{"formula": "beta-trilithium nitride", "sg": "P6₃/mmc, No. 194", "case": "temperature: 300, doping: 21", "xc": "a constant relaxation time in r²SCAN", "Seebeck coefficient with 10²¹ holes per cm³ at 300 K from the bands alone [μV/K]": 90}
{"formula": "OsNa₂SbO₆", "sg": "P2₁/c, No. 14", "xc": "r2SCAN", "volume [Å³ per atom]": 11.1}
{"formula": "barium gallium telluride (BaGa₂Te₄)", "sg": "I422, No. 97", "xc": "r²SCAN+rVV10", "formation energy [eV per atom]": -0.93}
{"formula": "E-phase NiTiSi", "expt.": "volume = 13.19 Å³/atom (diffraction)", "xc": "PBEsol", "volume [Å³ per atom]": 12.8}
{"formula": "Ba₂CO₆Te", "sg": "Pm, No. 6", "xc": "r2SCAN", "volume [Å³ per atom]": 17.0}
{"formula": "MgIn₂Se₄ (magnesium indium selenide)", "sg": "C2/m, No. 12", "case": "gap: G0W0, wavelength: 589, thickness: 500", "xc": "r²SCAN+rVV10", "computed Kane energy of the transition across the least direct gap [eV]": 3.27}
{"formula": "Mg3Pd", "sg": "P63/mmc", "xc": "PBE", "formation energy [eV per atom]": -0.40}
{"formula": "Zr₂Br₃Cl₃", "sg": "Pmmn, No. 59", "xc": "HSE06", "computed least direct gap [eV]": 1.10}
{"formula": "calcium scandium iron silicide (Ca₂ScFe₂Si₃)", "sg": "Cmcm, No. 63", "xc": "r2SCAN", "density [g/cm³]": 3.53, "energy above competing phases [meV/atom]": 137, "cohesive energy [eV/atom]": 4.36, "states at Fermi level [per eV per atom]": 0.42}
{"formula": "potassium copper oxide (K₄CuO₄)", "sg": "I4/m, No. 87", "xc": "r2SCAN", "formation energy [eV per atom]": -1.13}
{"formula": "thorium iridium phosphide (Th₂IrP₂)", "sg": "I4/mmm, No. 139", "xc": "r2SCAN", "density [g/cm³]": 10.44, "energy above competing phases [meV/atom]": 246, "cohesive energy [eV/atom]": 6.45, "states at Fermi level [per eV per atom]": 0.45}
{"formula": "CrSBr", "sg": "Pmmn", "expt.": "density = 4.148 g/cm³ (single crystal, 100 K, X-ray density, single-crystal X-ray diffraction)", "xc": "r²SCAN+rVV10", "density [g/cm³]": 4.09, "energy above competing phases [meV/atom]": -3, "cohesive energy [eV/atom]": 3.84}
{"formula": "sodium tantalum tungsten hydride (NaTa₂W₃H₅)", "sg": "P4/mmm, No. 123", "xc": "r2SCAN", "volume [Å³ per atom]": 10.7}
{"formula": "ZrW₂ intermetallic", "sg": "Fd3̄m, No. 227", "expt.": "density = 14.31 g/cm³ (Cu2Mg type)", "xc": "PBE", "density [g/cm³]": 13.58, "energy above competing phases [meV/atom]": -145, "cohesive energy [eV/atom]": 7.81, "states at Fermi level [per eV per atom]": 0.44}
{"formula": "potassium rhodium thallium hydride (KRhTlH₇)", "sg": "Cm, No. 8", "xc": "r2SCAN", "density [g/cm³]": 4.07, "energy above competing phases [meV/atom]": 60, "cohesive energy [eV/atom]": 2.58}
{"formula": "manganese beryllium arsenide (Mn₂BeAs₂)", "sg": "P4₂/nmc, No. 137", "xc": "r2SCAN", "volume [Å³ per atom]": 17.9}